Computed values

With LDA, we obtain for cubic MnCoSn2 (Fm-3m) (-2.4% (111) biaxial strain) (remark: not the ground state) an electronic DOS in a window of about ±0.2 eV centered on the Fermi energy of 0.949 states/eV per atom, a mean magnitude of the group velocity on the Fermi surface of 1.952 10⁵ m/s and a maximum site-projected spin moment of 0.000 μB.

Calculations on NbSi2 (P6222) (on the lattice of MoSi2) with MACE-MPA-0 (machine-learned potential) yield a K_0 of 322 GPa. As measured, unstrained NbSi2 (P6222) has a bulk modulus of 191.5 GPa (single crystal, resonant ultrasound spectroscopy).

With PBEsol, we obtain for rhombohedral CdSnSb2 (R3m) (-0.75% uniaxial strain parallel to [1-100]) an electronic DOS in a window of about ±0.2 eV centered on the Fermi energy of 0.216 states/eV per atom, a mean magnitude of the group velocity on the Fermi surface of 4.682 10⁵ m/s, an E_strain of 0.204 meV/atom and a tension-positive uniaxial stress of -0.259 GPa.

With r²SCAN, we obtain for CaCdGeP2 (P63mc) (+2% uniaxial strain along [11-20]) an E_strain of 2.389 meV/atom and a tension-positive uniaxial stress of 1.629 GPa.

With GFN1-xTB (tight binding), we obtain for a two-dimensional (2D) nanosheet of NbMoS3Se (in-plane ε_xx = ε_yy = -0.5%) a calculated energy gap of 0.0 eV.

With vdW-DF-C09, we obtain for NiCoAl (F-43m) (-0.75% biaxial strain in the (001) plane) a calculated energy gap of 0.0 eV.

With PBE, we obtain for orthorhombic Ag2Sc2TeSe3 (Fmm2) a formation energy per atom of -0.9 eV/atom.

Calculations on monoclinic SnGe3Se4 (Pm) (+1% uniaxial strain parallel to [100]) with HSE06@PBE yield a calculated energy gap of 1.1 eV.

With HSE06@PBE, we obtain for a two-dimensional (2D) nanosheet of Sb2Se2Te (in-plane uniaxial ε = +2.25%, ⊥ shortest lattice translation, other dimensions kept constant) an IP of 5.8 eV.

With r²SCAN, we obtain for trigonal GeSi2 (P3m1) a calculated energy gap of 0.7 eV.

Calculations on tetragonal Sn2GeSi (P-4m2) (ε_biax = -1.5% in the (001) plane, all other strains zero) with GFN1-xTB (tight binding) yield an E_strain of 5.767 meV/atom and a ⟨σ_∥⟩ (tension positive) of -2.281 GPa.

With PBE+D3(BJ), we obtain for rhombohedral MoSeTe (R3m) a conduction-band effective mass of 0.49 m0.

With CHGNet 0.3.0 (machine-learned potential), we obtain for rhombohedral KNbO3 (R3m) (-1% (0001) biaxial strain) a volume per atom of 14 Å^3/atom. Measurements on unstrained KNbO3 (P4mm) find a volume of 12.98 Å³/atom (diffraction).

Calculations on α-cristobalite SiO2 (P41212) with rigid-ion Morse (force field) (remark: doubtful) yield a structural energy difference relative to the Pna21 form of -10.75 meV/atom.

Calculations on cubic AlB3N4 (P-43m) (ε = +4.5% along [111], all other strain components zero) with GW (G0W0 from PBEsol) yield a calculated energy gap of 5.0 eV.

Calculations on monoclinic GeSi2N4 (Pm) (-1.5% uniaxial strain parallel to [100]) with SevenNet-0+D3(BJ) (machine-learned potential) yield an E_strain of 1.901 meV/atom and a tension-positive uniaxial stress of -3.652 GPa.

Calculations on trigonal Mg4GeSiO8 (P3m1) (+0.8% uniaxial strain parallel to [0001]) with r²SCAN yield a directionally averaged hole effective mass (harmonic mean) of 3.991 m0, an E_strain of 0.611 meV/atom and a tension-positive uniaxial stress of 2.574 GPa.

With CHGNet 0.3.0 (machine-learned potential), we obtain for tetragonal AuPt (P4/mmm) a volume per atom of 17 Å^3/atom.

Calculations on tetragonal CdMg4Se5 (I-4m2) with SevenNet-0+D3(BJ) (machine-learned potential) yield a formation energy per atom of -1.1 eV/atom.

With PBEsol, we obtain for TiNb2Mo3Co7 (R3m) a net magnetization of 0.0 Bohr magnetons per atom.

With r²SCAN, we obtain for tetragonal MgGaAlSe4 (I-4) a conduction-band effective mass of 0.24 m0.

With r²SCAN, we obtain for O3-KCrS2 (-3.6% (0001) biaxial strain) a perpendicular strain ε_⊥ along the (0001) normal of 2.256 %.

With PBE+D3(BJ), we obtain for trigonal In2PI (P3m1) (under 6 GPa) a volume change of -13.73 %.

With PBEsol, we obtain for tetragonal Ca2HfSnO6 (I4mm) (under 6 GPa) an a of 5.640 Å, a lattice parameter c of 8.127 Å, a crystallographic density D_x of 6.081 g cm⁻³, a nearest-neighbor distance averaged over all atoms of 2.081 Å and a Ca-site bond length averaged over the 4 nearest neighbours of 2.462 Å.

Calculations on cubic Al4SbAs3 (P-43m) with PET-OMAD-S+D3(BJ) (machine-learned potential) yield a softest optical mode frequency at q = 0 (negative if unstable) of 70.72 cm^-1.

Calculations on rhombohedral CaAg4PSb (R3m) (lattice parameters set to SrAg4PSb values) with PBEsol yield an electronic DOS in a window of about ±0.2 eV centered on the Fermi energy of 0.165 states/eV per atom.

With LDA, we obtain for tetragonal InSnTe2 (P4/mmm) (ε_biax = +1% in the (001) plane, all other strains zero) (remark: without LO-TO splitting) a maximum zone-center phonon frequency (no LO-TO splitting) of 105 cm^-1.

With r²SCAN, we obtain for ZrTaNb4N6 (C2/m) (at 2.5 GPa) a maximum first-shell bond length around niobium of 2.375 Å and a volume change of -0.807 %.

With r²SCAN, we obtain for orthorhombic AlPb2NbO6 (Amm2) (ordered Amm2 structure with 67% unlike-atom pairs) a directionally averaged hole effective mass (harmonic mean) of 0.566 m0 and a total-energy difference E − E(ordered Pmm2) of 18.69 meV/atom.

Calculations on monoclinic TaVS5 (Pm) (under 7.5 GPa) with LDA yield an a of 4.496 Å, a lattice parameter b of 3.484 Å, a lattice parameter c of 7.326 Å, a crystallographic density D_x of 5.679 g cm⁻³, a nearest-neighbor distance averaged over all atoms of 2.260 Å and a shortest S–neighbor distance in the first coordination shell of 2.217 Å.

Calculations on CoNiAl2 (Pmmm) with PET-OMat-S (machine-learned potential) yield a volume per atom of 12 Å^3/atom.

Calculations on Pt3Ge2 (Cmcm) (+1.2% uniaxial strain along [010]) with PBEsol yield an a of 3.438 Å, a lattice parameter b of 12.32 Å, a lattice parameter c of 7.567 Å, a crystallographic density D_x of 15.14 g cm⁻³, a nearest-neighbor distance averaged over all atoms of 2.558 Å and a shortest Pt–neighbor distance in the first coordination shell of 2.544 Å.